DFT results

GaInSe₂ [R3m, #160], (0001) plane strained biaxially by -1%
functional: PBE+D3(BJ)
lowest optical phonon at the zone centre (negative if imaginary): 46.27 cm⁻¹

orthorhombic BaO₃Ti, (100) plane strained biaxially by +2.4%
functional: rigid-ion Morse (force field)
remark: doubtful
lowest optical phonon at the zone centre (negative if imaginary): 184.1 cm⁻¹

AlGa₂InSb₄ [R3m, #160], (112̄0) plane strained biaxially by +2%
functional: PET-OMAD-S (machine-learned potential)
volume: 31.0 Å³/atom

Al₃GaN₄ [P4̄3m, #215], (001) plane strained biaxially by -1.6%
functional: HSE06@PBE
calculated smallest direct gap: 4.601 eV
measured: Al0.75Ga0.25N (alloy, wurtzite, P63mc): band gap = 5.25 eV (film, 300 K, deep-UV photoluminescence)

Hf₂NaO₆Sc [Pmm2, #25]
functional: PET-MAD-S 1.6 (machine-learned potential)
volume: 13.6 Å³/atom

B₅N₆Sc [P3m1, #156]
functional: GGA-PBE
calculated smallest direct gap: 1.877 eV

Al₃N₄Sc [P4̄3m, #215], -1.6% [110] uniaxial strain
functional: GGA-PBE
volume: 11.5 Å³/atom

Mn3TeO6 [R3]
functional: PET-OMat-S (machine-learned potential)
lowest optical phonon at the zone centre (negative if imaginary): 123.7 cm⁻¹

F₂LuSe₂Y [R3̄m, #166], (0001) plane strained biaxially by -0.8%
functional: GGA-PBEsol
calculated smallest direct gap: 2.608 eV

FeGaO₆Sb₂ [R3, #146]
functional: PBE+U
calculated band gap: 1.74 eV

O₃PbZr [Amm2, #38], (001) plane strained biaxially by +1.2%
functional: GGA-PBE
lattice constant a: 4.213 Å
lattice constant b: 5.996 Å
lattice constant c: 6.016 Å
density: 7.571 g/cm³
mean distance to the nearest neighbour: 2.117 Å
shortest distance from Zr to its first shell of neighbours: 2.032 Å
measured: O3PbZr (Amm2): a = 4.134, b = 5.89, c = 5.897 Å (diffraction, on the paper's own axes); unstrained O3PbZr (Pbam): density = 8.3 g/cm³

GaNaSeTe [P4mm, #99]
functional: LDA
density of states within about 0.2 eV of the Fermi level: 0.413 states/eV per atom
mean Fermi velocity: 7.007 10⁵ m/s